Relaxed structures from a DFT study of Bi on Zr's site in PbZrO3 (Pbam)

They can include metastable forms and reference structures, such as a clean host or a free molecule. Learned potentials proposed many of the starting structures, and made any amorphous part.

A periodic cell (BiO96Pb32Zr31, charge -3), relaxed in r2SCAN:
160
Lattice="0 11.8259 -8.2202 0 -11.8259 -8.2202 -11.8314 0 -8.2202" pbc="T T T"
O -11.487 2.283 -22.755
O -9.015 0.051 -22.459
Pb -10.615 1.397 -20.697
O -10.548 -1.823 -20.544
O -10.11 3.918 -20.431
O -5.93 -0.021 -18.842
O -8.861 -0.054 -18.595
Zr -10.427 -7.383 -18.538
Zr -10.314 -1.494 -18.488
Zr -7.49 1.453 -18.485
Zr -10.408 4.464 -18.459
O -9.036 -3.078 -18.438
O -6.091 -2.823 -18.305
O -11.695 -8.953 -18.229
O -5.776 2.821 -18.22
O -11.735 2.877 -18.13
O -8.785 2.983 -18.091
O -10.015 -6.816 -16.624
Pb -10.565 -10.392 -16.484
Pb -7.142 -1.527 -16.485
Pb -7.675 4.407 -16.454
Pb -7.79 -7.427 -16.358
O -7.705 -4.636 -16.417
Pb -10.204 -4.465 -16.375
O -10.653 -1.21 -16.424
O -4.761 -1.144 -16.433
O -7.082 1.052 -16.425
O -1.263 1.148 -16.433
Pb -4.738 1.509 -16.446
Pb -10.614 1.578 -16.45
O -10.068 4.817 -16.418
O -7.701 7.066 -16.434
Pb -10.092 7.447 -16.438
O -5.77 2.836 -14.7
O -11.7 2.88 -14.718
O -8.727 3.057 -14.69
O -8.511 -8.75 -14.577
O -3.147 -3.1 -14.599
O -6.184 -2.704 -14.569
O -9.046 8.755 -14.63
O -2.781 3.088 -14.493
Zr -4.506 -7.394 -14.381
O -11.454 -5.072 -14.391
Zr -7.323 -4.437 -14.37
O -9.139 -3.095 -14.434
Zr -4.402 -1.513 -14.383
Zr -10.342 -1.426 -14.394
Zr -1.562 1.384 -14.387
Zr -7.463 1.475 -14.378
Zr -4.518 4.439 -14.351
Zr -10.41 4.454 -14.366
Zr -7.349 7.386 -14.39
Zr -10.358 10.309 -14.364
Bi -10.885 -7.361 -14.253
O -5.931 5.914 -14.328
O -5.863 -5.859 -14.231
O -8.863 -0.016 -14.221
O -3.029 -0.016 -14.159
O -2.956 -5.95 -13.978
O -0.191 -0.231 -13.978
O -5.897 0.046 -13.963
O -11.766 0.125 -13.951
O -8.873 5.916 -14.013
O -2.982 5.94 -14.016
O -8.759 -5.825 -13.879
Pb -7.808 -7.453 -12.527
Pb -10.094 -4.362 -12.53
Pb -1.661 4.348 -12.507
Pb -4.806 -10.352 -12.35
Pb -7.111 -1.497 -12.393
O -10.202 4.043 -12.36
O -7.288 -10.081 -12.305
O -4.303 -7.757 -12.308
Pb -1.784 -7.353 -12.303
Pb -4.158 -4.469 -12.334
O -1.644 -4.086 -12.33
O -7.378 -4.008 -12.296
O -4.623 -1.87 -12.315
O -10.563 -1.795 -12.308
Pb -10.646 1.439 -12.259
Pb -4.771 1.416 -12.344
O -1.302 1.821 -12.314
O -7.262 1.865 -12.328
O -4.693 4.172 -12.325
Pb -7.63 4.494 -12.311
Pb -4.173 7.31 -12.298
Pb -10.051 7.378 -12.281
O -7.43 7.732 -12.347
O -4.569 9.954 -12.327
Pb -1.242 -1.455 -12.227
Pb -7.072 10.291 -12.215
O -8.86 5.931 -10.775
O -5.914 0.017 -10.669
O -8.832 -5.97 -10.558
O -2.956 -5.934 -10.646
O -0.06 -0.042 -10.569
O -11.821 0.051 -10.6
O -0.009 -5.895 -10.531
O -3.159 6.101 -10.452
O -8.891 0.005 -10.427
O -2.972 -0.004 -10.448
O -0.051 5.872 -10.438
Zr -1.549 -10.349 -10.265
Zr -4.525 -7.388 -10.284
O -5.845 -5.845 -10.343
Zr -7.376 -4.473 -10.3
Zr -1.445 -4.445 -10.275
Zr -10.314 -1.479 -10.275
Zr -4.415 -1.467 -10.269
Zr -7.456 1.481 -10.265
Zr -1.533 1.488 -10.275
Zr -4.483 4.411 -10.301
O -5.979 5.871 -10.344
Zr -7.365 7.365 -10.259
Zr -1.425 7.368 -10.279
Zr -4.359 10.368 -10.278
O -2.785 -8.712 -10.013
O -3.161 -3.097 -10.017
O -9.005 -3.023 -9.968
O -0.195 -2.849 -10.049
O -5.774 2.826 -9.966
O -8.718 3.087 -10.012
O -3.064 8.833 -9.977
O -0.162 8.968 -9.964
O -6.081 -2.838 -9.929
O -2.908 2.978 -9.856
Pb -4.16 7.314 -8.361
Pb -4.269 -4.385 -8.254
Pb -1.293 -1.446 -8.271
Pb -1.82 -7.432 -8.223
O -4.111 -7.085 -8.213
O -1.758 -4.827 -8.221
Pb -7.164 -1.589 -8.243
O -10.678 -1.092 -8.209
O -4.72 -1.095 -8.22
O -7.128 1.104 -8.218
O -1.223 1.084 -8.196
Pb -4.671 1.56 -8.246
Pb -1.736 4.344 -8.211
O -4.187 4.777 -8.184
O -1.78 7.043 -8.21
Pb -1.236 10.23 -8.21
O -3.174 -3.063 -6.5
O -6.074 -2.845 -6.472
O -0.13 8.884 -6.514
O -2.781 3.087 -6.412
O -0.425 -2.52 -6.289
O -5.678 2.755 -6.329
Zr -1.505 -4.358 -6.174
Zr -4.407 -1.459 -6.171
Zr -7.455 1.393 -6.179
Zr -1.448 7.358 -6.154
Zr -1.528 1.49 -6.145
O -2.909 -0.041 -5.981
O -0.026 5.887 -5.97
O -5.918 -0.039 -5.757
Pb -1.214 -1.445 -4.209
O -1.688 -4.085 -4.094
O -1.337 1.861 -4.096
O -3.005 0.056 -2.21

A periodic cell (BiO96Pb32Zr31, charge -3), relaxed in r2SCAN:
160
Lattice="0 11.8259 -8.2202 0 -11.8259 -8.2202 -11.8314 0 -8.2202" pbc="T T T"
O -11.496 2.353 -22.566
O -8.95 0.045 -22.475
Pb -10.498 1.64 -20.634
O -10.558 -1.836 -20.534
O -10.022 3.931 -20.397
O -5.939 -0.041 -18.847
O -11.829 5.901 -18.666
O -11.784 -5.9 -18.648
Zr -10.438 -7.45 -18.507
Zr -10.311 -1.474 -18.464
O -8.852 -0.053 -18.503
Zr -7.437 1.449 -18.484
Zr -10.398 4.457 -18.454
O -9.08 -3.128 -18.372
O -6.105 -2.797 -18.293
O -5.713 2.787 -18.28
O -11.651 2.821 -18.214
O -8.709 3.006 -18.057
O -11.186 -8.017 -16.688
Pb -7.75 -7.294 -16.444
O -7.602 -4.571 -16.397
Pb -10.067 -4.488 -16.396
Pb -7.14 -1.508 -16.448
O -4.761 -1.151 -16.42
O -10.665 -1.143 -16.41
O -7.024 1.083 -16.405
Pb -10.586 1.542 -16.431
Pb -4.673 1.504 -16.416
Pb -7.678 4.384 -16.412
O -10.071 4.779 -16.396
O -7.654 7.088 -16.404
Pb -10.096 7.509 -16.406
O -10.611 10.594 -16.43
Pb -10.573 -10.245 -16.344
O -8.617 -8.803 -14.733
O -8.713 3.025 -14.693
Bi -10.36 -7.271 -14.648
O -3.131 -3.092 -14.608
O -6.146 -2.718 -14.554
O -5.729 2.832 -14.581
O -2.741 3.09 -14.596
O -9.062 8.71 -14.555
O -9.161 -3.159 -14.474
O -11.675 2.842 -14.507
Zr -7.398 -10.371 -14.366
Zr -4.48 -7.397 -14.381
Zr -10.338 -1.459 -14.371
Zr -4.388 -1.474 -14.353
Zr -1.53 1.436 -14.363
Zr -7.428 1.46 -14.36
Zr -10.389 4.448 -14.356
Zr -4.47 4.442 -14.374
Zr -7.311 7.368 -14.372
Zr -10.298 10.356 -14.361
Zr -7.281 -4.417 -14.308
O -8.837 -0.057 -14.272
O -3.027 0.016 -14.259
O -5.819 -5.843 -14.229
O -11.582 -5.32 -14.225
O -0.216 -0.306 -14.155
O -11.814 5.886 -14.187
O -5.838 5.951 -14.168
O -2.955 -5.941 -13.986
O -8.8 5.865 -14.028
O -2.88 5.9 -13.994
O -5.904 0.019 -13.947
O -11.814 0.096 -13.905
O -8.673 -5.856 -13.736
Pb -10.144 -4.434 -12.454
Pb -7.118 -1.444 -12.369
Pb -4.549 -10.336 -12.319
O -7.476 -10.083 -12.3
O -4.232 -7.799 -12.315
Pb -1.78 -7.497 -12.265
Pb -7.718 -7.381 -12.261
Pb -4.116 -4.476 -12.308
O -1.607 -4.076 -12.323
O -7.346 -3.979 -12.268
O -10.552 -1.843 -12.314
O -4.584 -1.845 -12.301
Pb -1.176 -1.445 -12.272
Pb -10.466 1.491 -12.282
Pb -4.726 1.466 -12.257
O -1.432 1.72 -12.301
O -7.343 1.837 -12.308
O -10.023 4.063 -12.346
O -4.223 4.075 -12.309
Pb -1.826 4.436 -12.291
Pb -7.682 4.492 -12.301
Pb -9.995 7.445 -12.269
Pb -4.125 7.375 -12.291
O -7.528 7.712 -12.314
O -4.566 9.995 -12.312
Pb -7.058 10.402 -12.251
O -11.72 2.754 -10.752
O -5.961 -0.03 -10.66
O -2.935 5.887 -10.669
O -8.783 -5.978 -10.554
O -2.949 -5.917 -10.617
O -8.826 5.855 -10.562
O -0.082 -0.09 -10.533
O -5.853 -5.87 -10.425
O -8.903 0.024 -10.443
O -5.852 5.966 -10.442
Zr -4.498 -7.381 -10.252
Zr -1.401 -4.454 -10.269
Zr -7.343 -4.436 -10.266
Zr -10.308 -1.473 -10.268
Zr -4.409 -1.475 -10.265
O -3.048 0.071 -10.347
Zr -1.51 1.46 -10.273
Zr -7.322 7.398 -10.257
Zr -1.41 7.393 -10.263
Zr -4.367 10.357 -10.253
Zr -7.448 1.47 -10.235
Zr -4.5 4.438 -10.247
O -5.683 2.766 -10.141
O -2.727 -8.676 -9.999
O -3.135 -3.073 -10.029
O -8.997 -3.039 -9.992
O -0.174 -2.85 -10.035
O -2.752 3.112 -10.012
O -3.158 8.707 -10.012
O -0.144 8.952 -9.973
O -6.041 -2.85 -9.89
O -8.73 3.07 -9.931
Pb -4.204 -4.38 -8.262
Pb -1.259 -1.474 -8.288
O -1.185 -10.526 -8.244
Pb -1.733 -7.448 -8.224
O -4.263 -7.081 -8.201
O -1.748 -4.694 -8.214
Pb -7.149 -1.557 -8.207
O -4.761 -1.064 -8.206
O -7.029 1.098 -8.216
O -1.18 1.142 -8.196
Pb -4.639 1.459 -8.22
Pb -1.72 4.365 -8.224
O -4.126 4.798 -8.218
O -1.802 7.01 -8.211
Pb -4.157 7.419 -8.187
Pb -1.153 10.287 -8.083
O -2.774 3.107 -6.485
O -0.101 8.835 -6.506
O -3.222 -3.089 -6.428
O -6.095 -2.83 -6.436
O -0.373 -2.566 -6.318
O -5.655 2.739 -6.259
Zr -1.475 -4.339 -6.165
Zr -4.418 -1.463 -6.153
O -2.99 -0.001 -6.114
Zr -1.528 1.479 -6.146
Zr -1.417 7.326 -6.134
O -5.961 -0.056 -5.745
Pb -1.184 -1.417 -4.164
O -1.653 -4.031 -4.078
O -1.9 1.75 -4.141
O -0.04 -0.027 -2.434
O -3.034 0.051 -2.148
Zr -1.502 1.454 -2.086

A periodic cell (BiO48Pb16Zr15, charge -3), relaxed in r2SCAN:
80
Lattice="-5.9157 0 8.2202 5.9157 0 8.2202 0 11.8259 0" pbc="T T T"
O -0.02 2.695 1.434
O 0.448 6.724 1.962
O -0.422 9.274 1.954
Zr -1.443 7.405 2.088
Bi 1.007 4.502 2.31
O 0.098 0.081 2.486
Pb 1.783 7.472 3.942
Pb -1.683 4.356 4.013
O -1.26 1.825 4.136
O -1.524 7.734 4.129
O 1.281 9.967 4.134
Pb -1.22 10.292 4.059
Pb 1.254 1.332 4.244
O 1.821 3.877 4.351
O -3.043 6.043 5.848
O 0.022 0.02 5.851
O 2.913 0.002 5.945
O 3.003 5.879 5.907
O -2.972 0.038 6.01
O -0.013 5.89 6.083
Zr 4.376 1.428 6.242
Zr -1.535 1.478 6.189
Zr -1.438 7.36 6.189
O -3.02 8.864 6.23
Zr -4.364 10.343 6.181
Zr 1.516 10.314 6.183
Zr 1.405 4.446 6.267
O 2.822 8.774 6.41
O 0.139 2.832 6.521
O -0.138 8.971 6.458
O 3.128 3.02 6.606
O -2.918 2.965 6.653
O -4.189 4.976 8.133
O 4.534 0.911 8.227
O -1.16 1.001 8.231
Pb -4.55 1.593 8.228
O -1.792 7.23 8.247
Pb -4.303 7.305 8.186
Pb 1.741 7.373 8.24
Pb -1.25 10.257 8.184
Pb 4.616 10.271 8.204
O -4.723 10.554 8.238
O 1.194 10.662 8.241
Pb 1.161 1.51 8.288
Pb 4.212 4.303 8.255
O 1.82 4.811 8.282
O 4.152 7.139 8.26
Pb -1.953 4.361 8.44
O -2.894 2.786 9.806
O 0.059 2.922 9.961
O 2.695 8.681 10.102
O -0.286 9.156 10.116
O 3.088 3.052 10.163
O -3.234 8.668 10.242
Zr -1.538 1.408 10.313
Zr 4.404 1.406 10.293
Zr 1.394 4.444 10.327
O 0.178 6.111 10.274
Zr -1.408 7.379 10.276
Zr -4.42 10.348 10.267
Zr 1.518 10.351 10.297
O -2.879 11.691 10.456
O 3.062 11.675 10.489
O 0.158 0.136 10.641
O 3.002 5.898 10.706
O -2.711 5.89 10.788
O 1.165 4.223 12.328
O 1.283 10.021 12.338
Pb 1.102 1.448 12.41
O -1.352 1.818 12.352
Pb -1.79 4.46 12.445
Pb 1.773 7.33 12.361
O -1.504 7.792 12.365
Pb -1.161 10.226 12.359
O 0.036 0.05 14.031
O -0.001 5.939 14.327
Zr 1.462 4.439 14.361
Zr -1.435 7.367 14.4
O -0.185 9.033 14.565
O 0.117 2.859 14.732

A periodic cell (BiO96Pb32Zr31, charge -3), relaxed in r2SCAN:
160
Lattice="0 11.8259 -8.2202 0 -11.8259 -8.2202 -11.8314 0 -8.2202" pbc="T T T"
O -8.858 -0.059 -22.459
O -10.532 -1.791 -20.542
Pb -10.623 1.334 -20.542
O -9.975 3.87 -20.363
O -5.925 0 -18.867
O -11.815 0.037 -18.835
O -8.908 0.023 -18.632
Zr -10.421 -7.365 -18.516
Zr -10.297 -1.5 -18.48
Zr -7.475 1.465 -18.484
O -8.983 -3.028 -18.442
Zr -10.391 4.461 -18.436
O -6.051 -2.824 -18.284
O -11.667 -8.963 -18.164
O -5.739 2.824 -18.246
O -11.698 2.881 -18.14
O -8.73 3.013 -18.034
O -10.032 -6.815 -16.591
Pb -7.123 -1.531 -16.478
Pb -10.38 -10.246 -16.404
O -7.691 -4.599 -16.407
Pb -10.206 -4.48 -16.378
O -10.648 -1.196 -16.426
O -4.73 -1.121 -16.433
O -1.451 1.042 -16.441
O -7.065 1.059 -16.425
Pb -4.716 1.52 -16.437
Pb -10.604 1.566 -16.432
Pb -7.648 4.406 -16.412
O -10.035 4.861 -16.407
O -7.702 7.113 -16.429
Pb -10.081 7.471 -16.434
O -10.639 10.624 -16.427
Pb -7.792 -7.447 -16.338
O -8.737 -9 -14.928
O -11.665 -9.318 -14.808
O -11.705 2.916 -14.713
O -5.773 2.87 -14.709
O -8.727 3.046 -14.686
O -6.197 -2.659 -14.555
O -9.087 8.693 -14.56
O -3.176 -3.132 -14.546
O -2.78 3.095 -14.493
Zr -7.421 -10.396 -14.365
Zr -4.501 -7.372 -14.37
O -11.431 -5.089 -14.434
Zr -7.3 -4.427 -14.373
O -9.138 -3.114 -14.434
Zr -4.378 -1.504 -14.383
Zr -10.318 -1.424 -14.389
Zr -1.538 1.399 -14.4
Zr -7.44 1.481 -14.372
Zr -10.387 4.465 -14.353
Zr -7.32 7.391 -14.387
Zr -10.312 10.338 -14.374
Zr -4.489 4.447 -14.348
O -5.868 5.97 -14.344
Bi -10.807 -7.345 -14.163
O -5.774 -5.769 -14.217
O -8.817 -0.034 -14.235
O -11.766 5.967 -14.195
O -2.974 -0.054 -14.116
O -2.886 -5.976 -13.994
O -0.059 -0.088 -13.989
O -11.726 0.141 -13.963
O -5.847 0.082 -13.964
O -8.809 5.887 -13.989
O -2.943 5.939 -14.032
O -8.668 -5.856 -13.836
Pb -10.055 -4.327 -12.513
Pb -1.622 4.366 -12.474
Pb -4.14 -4.428 -12.377
Pb -7.093 -1.497 -12.39
Pb -4.742 -10.379 -12.251
O -7.324 -10.014 -12.311
O -4.274 -7.733 -12.309
Pb -1.78 -7.36 -12.266
Pb -7.724 -7.313 -12.3
O -1.636 -4.073 -12.323
O -7.378 -3.982 -12.291
O -4.611 -1.863 -12.314
O -10.527 -1.793 -12.315
Pb -1.184 -1.506 -12.308
Pb -4.734 1.412 -12.35
O -7.239 1.872 -12.321
O -1.261 1.869 -12.313
O -10.205 4.048 -12.34
O -4.718 4.209 -12.321
Pb -7.594 4.5 -12.278
Pb -4.143 7.32 -12.314
Pb -10.012 7.401 -12.323
O -7.413 7.727 -12.336
O -4.565 9.958 -12.326
Pb -7.056 10.277 -12.282
Pb -10.645 1.453 -12.247
O -5.851 0.056 -10.685
O -8.846 5.934 -10.737
O -8.778 -5.968 -10.584
O -2.937 -5.916 -10.627
O -11.822 0.029 -10.607
O -0.001 -5.887 -10.498
O -5.852 -5.846 -10.356
O -8.838 -0.01 -10.424
O -2.926 -0.014 -10.445
O -0.017 5.881 -10.441
O -3.148 6.132 -10.417
Zr -4.497 -7.362 -10.272
Zr -7.342 -4.416 -10.28
Zr -1.433 -4.432 -10.277
Zr -10.285 -1.459 -10.267
Zr -4.389 -1.463 -10.267
Zr -7.413 1.476 -10.259
Zr -1.529 1.485 -10.274
Zr -4.458 4.423 -10.306
O -5.954 5.887 -10.316
Zr -1.392 7.382 -10.279
Zr -4.345 10.367 -10.279
Zr -1.518 -10.363 -10.226
Zr -7.344 7.373 -10.247
O -0.2 -2.798 -10.081
O -2.744 -8.695 -10.025
O -9.017 -3.051 -10.017
O -3.147 -3.087 -10.025
O -6.078 -2.793 -9.96
O -8.711 3.069 -9.961
O -3.024 8.87 -10
O -0.147 8.983 -10.021
O -5.767 2.858 -9.932
O -2.886 2.989 -9.849
Pb -4.15 7.31 -8.39
Pb -1.768 -7.47 -8.203
O -4.101 -7.077 -8.214
O -1.748 -4.771 -8.221
Pb -4.204 -4.4 -8.243
Pb -7.151 -1.522 -8.218
Pb -1.285 -1.449 -8.247
O -4.709 -1.109 -8.214
O -7.054 1.026 -8.229
O -1.196 1.087 -8.199
Pb -4.673 1.581 -8.217
Pb -1.748 4.348 -8.18
O -4.157 4.801 -8.177
O -1.733 7.102 -8.207
Pb -1.21 10.246 -8.224
O -3.172 -3.074 -6.469
O -6.108 -2.779 -6.403
O -5.783 2.867 -6.393
O -2.815 3.053 -6.422
O -0.196 8.988 -6.384
O -0.401 -2.518 -6.284
Zr -1.472 -4.357 -6.171
Zr -4.382 -1.446 -6.166
Zr -1.428 7.364 -6.156
Zr -1.51 1.495 -6.133
O -2.858 -0.062 -5.967
O -5.847 0.018 -5.747
Pb -1.192 -1.455 -4.178
O -1.661 -4.1 -4.097
O -1.296 1.871 -4.095
O -3.035 0.098 -2.315

A periodic cell (BiO48Pb16Zr15, charge -3, atomic moments summing to 1.4 μB), relaxed in r2SCAN:
80
Lattice="-5.9157 0 8.2202 5.9157 0 8.2202 0 11.8259 0" pbc="T T T"
O -0.388 9.256 1.821
O 0.364 2.302 1.968
Bi 0.889 4.512 2.041
O 0.395 6.757 1.975
Zr 1.46 10.343 2.047
O -0.061 11.723 2.593
Pb 1.738 7.385 3.893
Pb 1.262 1.445 3.985
Pb -1.676 4.421 4.076
O -1.513 7.743 4.091
O 1.32 9.947 4.126
Pb -1.224 10.366 4.087
O -1.359 1.827 4.15
O 1.784 3.859 4.29
O -2.921 5.945 5.715
O 3.001 5.876 5.856
O -0.037 11.77 5.894
O -2.965 0.013 6.044
O 0.018 5.879 6.011
Zr -1.397 7.359 6.148
Zr 1.532 10.349 6.14
O 3.03 11.741 6.056
Zr -1.52 1.474 6.174
Zr 4.379 1.464 6.185
Zr 1.454 4.419 6.21
O -3.061 8.788 6.229
Zr -4.362 10.346 6.161
O 0.115 2.851 6.524
O -2.865 3.019 6.536
O 2.822 8.759 6.45
O -0.102 8.938 6.466
O 3.024 2.902 6.592
Pb 4.256 4.445 8.141
O -4.018 5.021 8.076
Pb 1.732 7.416 8.135
Pb -1.199 10.275 8.123
Pb 4.609 10.314 8.13
O -1.194 1.074 8.248
O 4.749 1.058 8.247
Pb -4.64 1.472 8.17
Pb 1.232 1.562 8.203
O 4.161 7.059 8.212
O -1.742 7.18 8.21
Pb -4.245 7.371 8.225
O -4.717 10.684 8.218
O 1.19 10.678 8.223
Pb -1.818 4.387 8.302
O 1.782 4.797 8.262
O -2.629 3.082 10.042
O 2.712 8.725 10.002
O -0.241 9.11 10.044
O 0.241 2.811 10.058
O 3.202 3.076 10.069
O -3.204 8.721 10.164
Zr -1.529 1.417 10.266
Zr 4.39 1.417 10.295
Zr 1.468 4.447 10.281
Zr -1.382 7.388 10.258
Zr 4.443 7.484 10.254
Zr 1.498 10.351 10.264
O -3.059 0.053 10.419
O 0.12 6.006 10.376
O 2.983 11.751 10.48
O 0.053 0.046 10.67
O 3.069 5.886 10.678
O -2.817 5.986 10.694
Pb -1.919 4.366 12.103
Pb 1.145 1.451 12.295
O 1.545 4.105 12.323
O -1.482 7.804 12.331
O 1.288 9.999 12.325
O -1.347 1.789 12.353
Pb 1.799 7.335 12.389
Pb -1.144 10.271 12.39
O 0.065 0.056 14.033
Zr 1.442 4.439 14.349
O 0.104 6.017 14.271
Zr -1.448 7.347 14.334
O -0.211 9.06 14.574
O 0.09 2.925 14.724

A periodic cell (BiO48Pb16Zr15, charge +1), relaxed in HSE06:
80
Lattice="-5.9157 0 8.2202 5.9157 0 8.2202 0 11.8259 0" pbc="T T T"
O 0.215 2.842 1.788
O -0.182 8.991 1.838
Bi 1.474 4.445 2.055
Zr -1.421 7.376 2.056
O -0.022 5.873 2.19
O -0.004 0.008 2.403
Pb 1.125 1.405 4.111
O -1.32 1.81 4.104
O 1.615 4.065 4.1
Pb -1.839 4.442 4.082
O -1.631 7.707 4.108
O 1.327 10.034 4.109
Pb -1.11 10.331 4.115
Pb 1.843 7.426 4.168
O 0 0.001 5.811
O -2.963 5.907 5.812
O 2.951 5.907 5.807
O -2.965 0.006 6.038
O 2.955 11.824 6.03
O -0.004 5.905 6.053
Zr -4.367 10.365 6.149
Zr -1.547 1.461 6.153
Zr 4.363 1.455 6.162
Zr 1.407 4.452 6.177
Zr -1.415 7.373 6.162
Zr 1.546 10.366 6.171
O 0.168 2.84 6.416
O -2.778 3.09 6.395
O 3.155 3.107 6.353
O -3.139 8.741 6.385
O 2.76 8.721 6.362
O -0.19 9.001 6.372
O -1.19 1.169 8.219
O 4.729 1.194 8.223
Pb -4.74 1.506 8.176
Pb 1.154 1.552 8.223
Pb 4.131 4.349 8.233
Pb -1.727 4.365 8.152
O 1.767 4.724 8.215
O -4.139 4.78 8.228
O -1.778 7.083 8.223
O 4.145 7.09 8.216
Pb -4.123 7.508 8.21
Pb 1.792 7.459 8.218
Pb -1.173 10.283 8.21
Pb 4.755 10.265 8.223
O -4.735 10.636 8.214
O 1.183 10.632 8.222
O 0.173 2.826 10.038
O -2.783 3.104 10.017
O -3.133 8.748 10.044
O 3.149 3.094 10.067
O 2.793 8.738 10.056
O -0.177 8.985 10.056
Zr -1.539 1.447 10.282
Zr 4.344 1.441 10.284
Zr 1.398 4.452 10.276
Zr -1.401 7.389 10.269
Zr -4.367 10.364 10.276
Zr 1.544 10.355 10.278
O -2.975 0.018 10.405
O 2.942 0.009 10.403
O -0.018 5.905 10.399
O 2.944 5.917 10.63
O -0.019 11.819 10.622
O -2.996 5.905 10.67
Pb 1.109 1.465 12.336
O -1.327 1.812 12.327
O 1.613 4.106 12.329
Pb 1.844 7.367 12.333
O -1.65 7.705 12.323
O 1.32 10.023 12.325
Pb -1.119 10.347 12.345
Pb -1.782 4.447 12.436
O -0.001 0.004 14.033
O -0.025 5.883 14.224
Zr 1.414 4.441 14.362
Zr -1.407 7.37 14.384
O 0.188 2.823 14.591
O -0.188 8.996 14.594

A periodic cell (BiO48Pb16Zr15, charge -1), relaxed in HSE06:
80
Lattice="-5.9157 0 8.2202 5.9157 0 8.2202 0 11.8259 0" pbc="T T T"
O -0.165 8.996 1.789
O 0.264 2.449 1.946
Bi 1.365 4.477 2.025
Zr -1.451 7.457 2.094
O -0.096 11.684 2.438
O -0.072 6.154 2.631
Pb 1.134 1.452 3.955
Pb -1.786 4.563 4.039
O -1.364 1.703 4.121
Pb 1.772 7.383 4.086
O -1.73 7.888 4.143
O 1.344 10.035 4.13
O 1.751 3.992 4.206
Pb -1.183 10.453 4.175
O -2.883 5.904 5.659
O 3.001 5.895 5.852
O -0.007 11.802 5.896
O 0.025 5.944 5.98
Zr -1.418 7.396 6.146
O -2.926 11.788 6.067
O 2.997 11.8 6.072
Zr -1.538 1.479 6.151
Zr 4.377 1.462 6.165
Zr 1.414 4.452 6.166
Zr -4.383 10.381 6.172
Zr 1.556 10.377 6.16
O 0.146 2.864 6.44
O -2.802 3.051 6.403
O -3.188 8.717 6.417
O 2.787 8.749 6.428
O -0.175 8.993 6.396
O 3.122 3.053 6.503
O -3.97 4.944 8.035
O 4.731 1.129 8.219
O -1.183 1.151 8.235
Pb -4.737 1.463 8.184
Pb 1.17 1.544 8.184
Pb 4.102 4.349 8.172
Pb -1.749 4.367 8.159
O 1.805 4.765 8.225
O -1.772 7.128 8.211
O 4.164 7.097 8.249
Pb -4.141 7.479 8.2
Pb 1.803 7.478 8.198
Pb -1.168 10.3 8.169
Pb 4.72 10.286 8.228
O 1.172 10.639 8.232
O -4.738 10.684 8.229
O -2.632 3.142 10.017
O 3.182 3.097 10.021
O 0.24 2.793 10.063
O -3.148 8.747 10.093
O 2.718 8.75 10.05
O -0.221 9.045 10.085
Zr -1.547 1.448 10.271
Zr 4.346 1.434 10.276
Zr 1.415 4.456 10.278
Zr -1.407 7.393 10.278
Zr -4.405 10.346 10.298
Zr 1.504 10.37 10.281
O -3.059 0.085 10.399
O 0.005 5.917 10.368
O 2.91 11.814 10.431
O -0.024 0.006 10.655
O 2.958 5.918 10.672
O -2.906 5.989 10.759
Pb 1.108 1.473 12.279
O -1.344 1.814 12.338
O 1.619 4.089 12.3
Pb -1.831 4.449 12.287
Pb 1.811 7.403 12.351
O -1.542 7.767 12.351
O 1.301 10.027 12.35
Pb -1.124 10.287 12.356
O 0.039 0.048 14.058
Zr 1.428 4.448 14.339
O 0.07 5.985 14.255
Zr -1.406 7.373 14.384
O 0.141 2.892 14.644
O -0.208 9.046 14.621

A periodic cell (BiO48Pb16Zr15, charge -2, net moment 1 μB), relaxed in HSE06:
80
Lattice="-5.9157 0 8.2202 5.9157 0 8.2202 0 11.8259 0" pbc="T T T"
O -0.122 8.952 1.758
Bi 1.113 4.516 1.885
O 0.324 2.388 1.986
Zr -1.458 7.464 2.11
O -0.152 11.634 2.373
O -0.028 6.239 2.787
Pb 1.182 1.568 4.001
O -1.344 1.677 4.123
Pb -1.816 4.513 4.076
Pb 1.682 7.304 4.101
O -1.756 7.919 4.148
O 1.331 10.07 4.134
O 1.646 3.98 4.186
Pb -1.159 10.491 4.188
O -2.896 5.914 5.66
O 2.936 5.944 5.835
O -0.007 11.792 5.943
O 0.013 5.943 5.966
O -2.925 11.782 6.072
O 3.043 11.758 6.074
Zr -1.536 1.48 6.161
Zr 4.369 1.496 6.158
Zr 1.437 4.438 6.177
Zr -1.409 7.385 6.151
Zr -4.383 10.38 6.176
Zr 1.571 10.381 6.167
O 0.118 2.863 6.432
O 3.001 2.937 6.41
O -2.812 3.05 6.37
O -3.191 8.709 6.435
O -0.153 8.974 6.418
O 2.82 8.766 6.481
O -3.929 4.92 8.028
Pb 1.205 1.566 8.146
O 4.741 1.145 8.216
O -1.185 1.171 8.234
Pb -4.727 1.415 8.191
Pb -1.726 4.37 8.185
Pb 4.263 4.453 8.191
O 1.698 4.733 8.233
O -1.758 7.104 8.203
Pb -4.115 7.491 8.23
Pb 1.805 7.465 8.189
Pb -1.149 10.277 8.179
Pb 4.723 10.287 8.245
O -4.732 10.716 8.225
O 1.203 10.659 8.235
O 4.181 7.043 8.268
O 3.22 3.119 10.041
O -2.567 3.157 10.049
O -3.072 8.831 10.033
O 2.777 8.783 10.027
O -0.156 9.006 10.014
O 0.295 2.742 10.117
Zr -1.542 1.427 10.254
Zr 4.355 1.434 10.269
Zr 1.43 4.451 10.253
Zr -1.401 7.398 10.301
Zr -4.403 10.351 10.312
Zr 1.505 10.361 10.28
O 2.862 0.042 10.446
O -3.091 0.117 10.383
O -0.035 5.869 10.386
O 2.969 5.919 10.66
O -2.965 6.094 10.735
O -0.043 11.79 10.662
Pb -1.956 4.391 12.087
Pb 1.116 1.486 12.217
O -1.339 1.787 12.326
O 1.633 4.094 12.307
Pb 1.804 7.406 12.387
O -1.434 7.783 12.355
O 1.312 9.999 12.353
Pb -1.124 10.323 12.432
O 0.044 0.029 14.049
Zr 1.414 4.436 14.335
O 0.067 5.979 14.312
Zr -1.418 7.36 14.362
O -0.21 9.042 14.64
O 0.102 2.917 14.668
